Calculated properties

Boltzmann equation in r2SCAN+U run on O3-sodium cobalt oxide [R-3m, No. 166] finished: wave-like tunneling fraction of the lattice thermal conductivity at 300 K from the Boltzmann transport equation with r2SCAN+U = 0.45 %, ratio of the largest to the smallest principal lattice thermal conductivity at 300 K in r2SCAN with a Hubbard U correction = 3.29, lattice thermal conductivity along the least conductive direction at 300 K (r2SCAN+U) = 16.11 W m-1 K-1, average frequency-normalised phonon broadening at 300 K at the r2SCAN+U level = 0.8 %, r2SCAN+U BTE lattice thermal conductivity κ_lat at 300 K, averaged over x, y and z = 40.71 W m-1 K-1; vs observed: thermal conductivity = 37 W/(m K) (in the basal plane, 300 K)
r2SCANh run on Al4TiO8 [C2/m, No. 12] finished: high-frequency dielectric constant ε_∞ = 3.35, lowest optical phonon frequency ω_opt(Γ) = 109 cm⁻¹, highest phonon frequency at Γ with the non-analytical term correction = 943 cm⁻¹